At the r2SCAN level, hexagonal ScCrS3 (P6_322, hexagonal) shows a magnetic moment of 0.00 μB/atom.
According to r2SCAN, tetragonal Mn2CoPd2 (I4/mmm, tetragonal) has a B0 of 150 GPa.
At the r2SCAN level, orthorhombic LaV3SiBi (Amm2, orthorhombic) shows a density of 7.00 g/cc, an energy relative to competing phases of 220 meV/atom, a cohesive energy of the solid of 4.71 eV per atom and a DOS at the Fermi level of 0.63 per eV per atom.
According to r2SCAN+U, rhombohedral YAl(BO3)2 (R-3, rhombohedral) has an average volume per atom of 9.7 A^3/atom.
At the r2SCAN0 level, BeF2 (Ia-3d) shows a calculated direct gap Eg^dir of 11.43 eV, a density of 2.26 g/cc and an energy relative to competing phases of 97 meV/atom. In the lab, BeF2 (amorphous, vitreous) shows a density of 2 g/cm³.
At the r2SCAN+rVV10 level, monoclinic Y(OH)2Cl (P2_1/m, monoclinic) shows a magnetic moment of 0.00 μB/atom.
According to PBEsol+DMFT at 600 K, paramagnetic, rhombohedral CaVN2 (R-3m, rhombohedral) has a mass renormalisation factor within DMFT of 1.54, a Sommerfeld parameter γ per f.u. in dynamical mean-field theory (DMFT) of 14.1 mJ/(mol K²), a largest equal-time local moment ⟨m_z²⟩^(1/2) from dynamical mean-field theory (DMFT) of 1.67 Bohr magnetons, a maximum single-axis long-lived local moment of the paramagnetic phase from DMFT of 0.48 Bohr magnetons and an Eg (DMFT, paramagnetic) of 0.0 eV.
At the r2SCAN+U level, orthorhombic RbFeF4 (Pmmn, orthorhombic) shows a formation energy per atom of -2.83 eV per atom.
According to PBEsol, monoclinic Co3Rh5 (C2/m, monoclinic) (remark: the magnetic order is undecided) has a magnetic moment of 0.00 μB/atom.
At the r2SCAN level, monoclinic U2TiC2 (C2/m, monoclinic) shows a density of 13.35 g/cc, an energy relative to competing phases of 76 meV/atom, a cohesive energy of the solid of 6.64 eV per atom and a DOS at the Fermi level of 0.88 per eV per atom.
According to r2SCAN+U+rVV10, monoclinic VSiF7 (P2_1/m, monoclinic) has a formation energy per atom of -3.24 eV per atom.
According to r2SCAN+rVV10, orthorhombic Bi2PN (Cmc2_1, orthorhombic) has a density of 7.60 g/cc, an energy relative to competing phases of 264 meV/atom, a cohesive energy of the solid of 3.28 eV per atom and a DOS at the Fermi level of 0.10 per eV per atom.
According to HSEsol, hexagonal K3W2Br9 (P6_3/m, hexagonal) has an average volume per atom of 29.9 A^3/atom.
According to r2SCAN, cubic CrAuAl2 (Fm-3m, cubic) has a highest magnetic moment on any atom of 3.57 Bohr magnetons, a saturation magnetization of 0.75 T, a modulus of the electron spin polarization P(EF) of 29 % and an energy change from FM to the most stable non-FM ordering of 216 meV per magnetic atom.
According to r2SCAN, monoclinic ScIrO4 (P2_1/c, monoclinic) has a B0 of 193 GPa.
According to r2SCAN+U, monoclinic Ti2P3NO13 (Cc, monoclinic) has a magnetic moment of 0.00 μB/atom.
According to r2SCAN+U+rVV10, triclinic NiW2O7 (P-1, triclinic) has a calculated bandgap energy of 2.56 eV.
According to r2SCAN, orthorhombic Li2Mn2GeTe5 (Cmc2_1, orthorhombic) has a highest magnetic moment on any atom of 4.33 Bohr magnetons, a saturation magnetization of 0.00 T and an energy change from FM to the most stable non-FM ordering of -58.4 meV per magnetic atom.
According to the learned potential PET-MAD, at its own relaxed structure and not DFT's, monoclinic Bi2MoO6 (P2/c, monoclinic) has a volume V after geometry optimisation with a machine-learned force field of 15.08 A^3/atom, a MLIP formation energy (MLIP-relaxed structures) of -1.654 eV per atom and a ML-potential decomposition energy (negative if stable, all structures relaxed with the same potential) of 94 meV/atom. Experiment gives Bi2MoO6 (Pca21) a volume of 13.59 Å³/atom (diffraction).
At the r2SCAN+U level, Ni2InAlO5 (P-6m2) shows a density of 5.98 g/cc and an energy relative to competing phases of 227 meV/atom.
At the r2SCAN+U level, NiAl2O5 (C2/m) shows a magnetic moment of 0.00 μB/atom.
At the r2SCAN level, triclinic Mg2ScCr3O6(CO3)2 (P1, triclinic) shows a shear modulus of 71 GPa and a Young's modulus E of 178 GPa.
At the r2SCAN level, monoclinic InGa2Ge3 (Cm, monoclinic) shows an average volume per atom of 22.2 A^3/atom.
At the r2SCAN level, monoclinic Co3Pt7 (C2/m, monoclinic) shows a density of 17.98 g/cc, an energy relative to competing phases of 24 meV/atom, a cohesive energy of the solid of 5.52 eV per atom and a DOS at the Fermi level of 0.84 per eV per atom.